Experimentally, EuF3 (Pnma) has a formation enthalpy of -1571 kJ/mol (298 K). r2SCAN0 gives EuF3 (space group Pnma) a formation energy of -4.2 eV per atom. AM05 gives LaSbS2Br2 (space group P21/c) a lattice constant a of 8.711 Å, a lattice constant b of 9.245 Å, a lattice constant c of 17.652 Å and a cell angle β of 103.76 degrees. As measured, RuSb2 (Pnnm) has a band gap of 0.3 eV (powder, 300 K, thermal activation of conductivity). PBE0 gives marcasite-type RuSb2 (space group Pnnm) (at the r2SCAN geometry) a theoretical band gap of 1.1 eV. When TiS2 (P-3m1) is measured, a = 3.405 Å (CdI2 type). rVV10 predicts that 1T-TiS2 has a lattice constant a of 3.442 Å and a lattice constant c of 5.711 Å. HISS predicts that FePS3 (space group C2/m) (at the r2SCAN+rVV10 geometry) has a theoretical least direct gap of 3.44 eV. Measurements on ZrCoSb (F-43m) find a longitudinal speed of sound of 5.54 km/s (give or take 0.39, at room temperature, by ultrasonic pulse-echo, on a polycrystal), a transverse speed of sound of 3.192 km/s and a Debye temperature of 399 K (from elastic constants, from measured speeds of sound). rVV10 gives half-Heusler ZrCoSb (space group F-43m) a longitudinal speed of sound of 5.42 km/s, a transverse speed of sound of 3.09 km/s and a Debye temperature of 379 K. Experimentally, CoCO3 (R-3c) has a = 4.66, c = 14.979 Å (calcite structure, powder, 300 K, energy-dispersive XRD). DFT (PBE) predicts that calcite-type CoCO3 has a lattice constant c of 15.039 Å. Measurements on Na2Ti6O13 (C2/m) find a band gap of 3.5 eV (powder). BLYP predicts that sodium titanium oxide (Na2Ti6O13) (space group C2/m) has a theoretical least direct gap of 2.91 eV. r2SCAN0 predicts that Li2WO3(TeO3) (space group P21/c) (on the r2SCAN structure) has a theoretical band gap of 5.9 eV. DFT-LDA gives EuGe2-type SrGe2 a formation energy of -0.6 eV per atom. Measurements on FeB (Pnma) find a bulk modulus of 248 GPa (powder, X-ray diffraction in a diamond anvil cell to 24 GPa). DFT (PBE) gives β-FeB (space group Pnma) a bulk modulus of 289 GPa. r2SCANh gives In2BP3O12 (space group P63/m) (on the r2SCAN structure) a theoretical band gap of 5.8 eV. Measurements on Ta3N5 (orthorhombic Ta3N5, Cmcm) find a highest zone-centre phonon of 910 cm⁻¹ (film, 300 K, Raman spectroscopy). DFT (PBE) predicts that Ta3N5 (space group Cmcm) (remark: without LO-TO splitting) has a highest zone-center phonon frequency of 865 cm⁻¹. LC-ωPBE predicts that BaAl4Se7 (space group Pc) (on the r2SCAN+rVV10 structure) has a theoretical band gap of 8.1 eV. DFT-LDA gives AlTi4N3 (space group P63/mmc) (remark: the same as without the splitting, since it is a metal in LDA) a highest phonon at Γ with LO-TO splitting of 639 cm⁻¹. As measured, MnB (Pnma) has a saturation moment per atom of 0.9153 μB (polycrystal, 96.2% dense, 5 K, SQUID magnetometry). MS2 predicts that FeB-type MnB has a net magnetic moment of 1.0 μB per atom. Experiment gives YN (Fm-3m) a band gap of 1.5 eV. PBE0 predicts that rock-salt YN (at the r2SCAN geometry) has a theoretical band gap of 1.8 eV. In experiments on TlTiO(PO4) (Pna21), a = 12.906, b = 6.468, c = 10.519 Å (293 K, diffraction, on the paper's own axes). DFT-LDA gives TlTiO(PO4) (space group Pna2_1) a lattice constant a of 12.765 Å, a lattice constant b of 6.394 Å and a lattice constant c of 10.476 Å. When ZnTe (F-43m) is measured, the formation enthalpy is -119 kJ/mol (at 298 K). OFR2 gives zinc-blende ZnTe a formation energy of -0.5 eV per atom. In experiments on IrO2 (P42/mnm), the formation enthalpy is -58 kcal/mol (298 K). PBE0 predicts that iridium oxide (IrO2) (space group P4_2/mnm) has a formation energy of -0.8 eV per atom. Measurements on Be2SiO4 (R-3) find a bulk modulus of 208.6 GPa (phenakite, 298 K). DFT-LDA gives phenakite (Be2SiO4) a bulk modulus of 194 GPa. G0W0@r2SCAN gives ZrSiO4 (space group I4_1/amd) (at the r2SCAN geometry) a theoretical least direct gap of 7.55 eV. In the lab, ZnS (P63mc) shows a = 3.82, c = 6.26 Å (hexagonal). hybrid DFT (HSE06) gives wurtzite ZnS (space group P6_3mc) a lattice constant a of 3.835 Å and a lattice constant c of 6.276 Å. Experiment gives NaAlGe (P4/nmm) a = 4.163, c = 7.415 Å (anti-PbFCl type, tetragonal, XRD). MS2 predicts that sodium aluminum germanide (NaAlGe) (space group P4/nmm) has a lattice constant a of 4.137 Å and a lattice constant c of 7.353 Å.